{"formula": "CdGa₂S₄ (cadmium gallium sulfide)", "sg": "#5", "xc": "DFT-PBEsol", "mh* (harmonic average over directions) [m_e]": 0.446, "experimental value": "CdGa2S4 (I-4): hole mass 0.59 m_e (single crystal, 10 K, analysis of measured exciton spectra)"}
{"formula": "Zn₃HgCd₄Te₈", "sg": "#5", "xc": "DFT-PBEsol", "mh* (harmonic average over directions) [m_e]": 0.128, "enthalpy of mixing ΔH_mix from the I4̄2d end members ZnCdTe₂ and HgCdTe₂ [meV atom⁻¹]": 3.387}
{"formula": "YLuAl₂O₆", "sg": "#155", "xc": "DFT-PBE", "mh* (harmonic average over directions) [m_e]": 0.909}
{"formula": "Zn5S3SeTe", "sg": "Imm2", "xc": "DFT-PBE", "remark": "doubtful", "mh* (harmonic average over directions) [m_e]": 0.495}
{"formula": "TlInBi₂F₈", "sg": "#8", "xc": "DFT-PBEsol", "mh* (harmonic average over directions) [m_e]": 1.522}
{"formula": "BaSrZrSnO₆", "sg": "#139", "xc": "DFT (r2SCAN)", "remark": "doubtful", "mh* (harmonic average over directions) [m_e]": 1.373}
{"formula": "Sr4Se3S", "sg": "Pm-3m", "xc": "LAK", "mh* (harmonic average over directions) [m_e]": 0.525, "enthalpy of mixing ΔH_mix from the Fm3̄m end members SrSe and SrS [meV atom⁻¹]": 11.50}
{"formula": "SrCaPbTiO₆", "sg": "#82", "xc": "DFT-PBEsol", "remark": "doubtful", "mh* (harmonic average over directions) [m_e]": 6.441}
{"formula": "MgZn₄S₅", "sg": "#160", "xc": "DFT-PBE", "mh* (harmonic average over directions) [m_e]": 0.477, "shear modulus (VRH average) [GPa]": 28.98, "Young's modulus (Voigt–Reuss–Hill average) [GPa]": 75.87, "C11 [GPa]": 108.4, "C12 [GPa]": 49.93}
{"formula": "Cs3RbO2", "sg": "Pn-3m", "xc": "DFT-PBEsol", "mh* (harmonic average over directions) [m_e]": 1.972}
{"formula": "Cs2BrCl", "sg": "P4/mmm", "xc": "DFT-PBEsol", "mh* (harmonic average over directions) [m_e]": 0.990, "highest Γ-point phonon frequency of the simulation cell [cm^-1]": 97.86, "enthalpy of mixing ΔH_mix from the Pm3̄m end members CsCl and CsBr [meV atom⁻¹]": 7.759}
{"formula": "Sb₈Se₅S₇", "sg": "#6", "xc": "PBE+D3(BJ)", "mh* (harmonic average over directions) [m_e]": 0.678}
{"formula": "NaLiGeTeO6", "sg": "R3", "xc": "DFT-PBEsol", "remark": "doubtful", "mh* (harmonic average over directions) [m_e]": 4.631}
{"formula": "ZnGeSn₂O₆", "sg": "#146", "xc": "DFT (LDA)", "mh* (harmonic average over directions) [m_e]": 1.769}
{"formula": "massicot (plumbous oxide)", "case": "2D sheet, 2-layer stack", "xc": "PBE+D3", "mh* (harmonic average over directions) [m_e]": 1.710}
{"formula": "SrPbZrTiO₆", "sg": "#6", "xc": "DFT-PBE", "remark": "doubtful", "mh* (harmonic average over directions) [m_e]": 1.732}